compound  symmetry  theory  average volume per atom [Å³ per atom]  observed
tetragonal Mn2Sb  P4/nmm  r2SCAN meta-GGA  19  volume = 18.17 Å³/atom (diffraction)
Na3WO4Cl  P4/nmm  MS2  16  volume = 16.83 Å³/atom (293 K, diffraction)